First-principles data

Task: estimate the OFR2 result for monoclinic Mg-Y-Ag compound Mg$_5$YAg$_6$ in P2/m.
Answer: DOS within ~0.4 eV of E$_F$ 0.347 states/eV per atom

Q: What does LDA give for orthorhombic GaMgNO (100) in Pca2$_1$ (11.2 Å thick film)?
A: The ionization potential is 5.3 eV.

Q: What does HSE06 give for orthorhombic CuGaO$_4$Si in I2$_1$2$_1$2$_1$?
A: The calculated width of the largest electronic gap close to E$_F$ is 2.168 eV and the calculated HOMO-LUMO gap is 2.168 eV.

Task: estimate the EAM (force field) result for rhombohedral Co-Pt-Cu compound Co$_3$Pt$_3$Cu in R3m.
Answer: VRH shear modulus G 60.28 GPa, modulus of elasticity (Hill average) 163.9 GPa, elastic constant C$_{11}$ 296.5 GPa, elastic constant C$_{12}$ 160.0 GPa, elastic constant C$_{13}$ 135.7 GPa and elastic constant C$_{33}$ 293.5 GPa

Q: What does r2SCAN+D3(BJ)+SOC give for the (11-20) surface of KPtF6 in R-3m (11.4 Å film) (remark: doubtful: the average over energy may be far from the value at the Fermi level itself, and can even change the other way)?
A: The DOS within ~0.2 eV of E$_F$ is 0.701 states/eV per atom.

Q: What does optB88-vdW give for rhombohedral Ta-Ru-Al compound Ta$_3$Ru$_4$Al (11$\bar{2}$0) in R$\bar{3}$m (10.9 Å thick film)?
A: The calculated energy gap is 0.0 eV.

Q: What does HSE03 give for the (101) surface of tetragonal Ag$_3$Te$_2$ (silver telluride) in P$\bar{4}$2$_1$m (8.3 Å thick film)?
A: The DOS within ~0.2 eV of E$_F$ is 0.489 states/eV per atom.

Task: estimate the evGW@r2SCAN result for cubic Ba$_2$ZrSnO$_6$ (barium zirconium tin oxide) in Fm$\bar{3}$m.
Answer: calculated width of the largest electronic gap close to E$_F$ 6.561 eV and calculated HOMO-LUMO gap 6.561 eV
Experiment gives BaZr0.5Sn0.5O3 (alloy, Pm-3m) a band gap of 4.2 eV (UV-vis diffuse reflectance at room temperature).

Q: What does BEEF-vdW give for monoclinic As$_3$GaIn$_6$Sb$_4$ in Cm (remark: doubtful: it includes the strain energy of another functional's geometry)?
A: The formation energy is -0.1 eV/atom.

Task: estimate the r2SCAN+SOC result for Ca2Au4Ga3Sn in P-4m2.
Answer: DOS within ~0.4 eV of E$_F$ 0.376 states/eV per atom

Task: estimate the r2SCAN result for the (110) surface of Mn5Fe2Ni3 in P4/mmm (8.1 Å film).
Answer: magnetic moment 2.7 μB per atom

Q: What does r2SCAN give for monoclinic K$_2$AcLaS$_4$ (potassium actinium lanthanum sulfide) in P2/m?
A: The lattice parameter a is 7.555 Å, the unit-cell parameter b is 4.361 Å and the lattice parameter c is 7.759 Å.

Q: What does HSE06 give for the (100) surface of Sc4SiPS2 in I-4m2 (7.9 Å film)?
A: The calculated energy gap is 0.0 eV.

Task: estimate the mBEEF result for trigonal Ti$_3$InAl$_4$N$_8$ (titanium indium aluminum nitride) in P3m1 (remark: doubtful: it includes the strain energy of another functional's geometry).
Answer: TiAlN$_2$–InAlN$_2$ mixing energy (P3m1 endmembers as reference) 27.67 meV atom⁻¹

Q: What does PBEsol+DMFT give for orthorhombic Cr-Ir-Co compound CrIrCo$_2$ (001) in Cmcm (6.0 Å thick film)?
A: The largest long-lived d-shell local moment in the paramagnetic state is 1.211 Bohr magnetons, the largest instantaneous d-shell magnetic moment is 2.524 Bohr magnetons and the mass enhancement m*/m is 1.794.

Task: estimate the PBEsol result for a Li-for-Au substitution in orthorhombic Ta-Au-Al compound Ta$_2$AuAl in Immm (sublattice concentration 1/9).
Answer: DOS within ~0.4 eV of E$_F$ 0.597 states/eV per atom

Q: What does PBEsol give for monoclinic Ni-Au-Sn compound NiAuSn$_6$ in C2/m?
A: The DOS within ~0.4 eV of E$_F$ is 0.492 states/eV per atom, the VRH shear modulus G is 11.05 GPa, the modulus of elasticity (Hill average) is 31.50 GPa, the Poisson's ratio (Hill) is 0.425, the polycrystalline P-wave velocity is 3.266 km/s and the shear sound speed (polycrystalline) is 1.181 km/s.

Task: estimate the PBEsol result for hexagonal Au-Cu compound AuCu$_5$ (10$\bar{1}$0) in P$\bar{6}$2m (11.7 Å thick film).
Answer: DOS within ~0.2 eV of E$_F$ 0.293 states/eV per atom

Task: estimate the r2SCAN+D3(BJ)-ATM result for CrB-type SiY (001) (17.1 Å thick film).
Answer: electron work function 3.1 eV

Task: estimate the r2SCAN result for hexagonal Sc-In-Al compound Sc$_4$InAl (11$\bar{2}$0) in P$\bar{6}$m2 (4.9 Å thick film).
Answer: calculated energy gap 0.0 eV

Q: What does r2SCAN+rVV10 give for cubic AsCoTe (001) in P2$_1$3 (5.9 Å thick film)?
A: The calculated energy gap is 0.3 eV.

Task: estimate the mBEEF result for Na2SO3 in P-3.
Answer: calculated width of the largest electronic gap close to E$_F$ 5.641 eV and calculated HOMO-LUMO gap 5.641 eV

Q: What does bond-order (force field) give for CdZn2Te3 in Cmc21?
A: The compression modulus is 50 GPa.

Task: estimate the HSE06 result for orthorhombic Fe$_3$O$_4$ (iron oxide) in Amm2.
Answer: maximum atom-resolved spin moment 3.974 Bohr magnetons
Measurements on Fe3O4 (Fd-3m) find an ordered moment of 3.82 μB (single crystal, for Fe, 298 K, A (tetrahedral) site, 1.2% Ti, room temperature uncertain).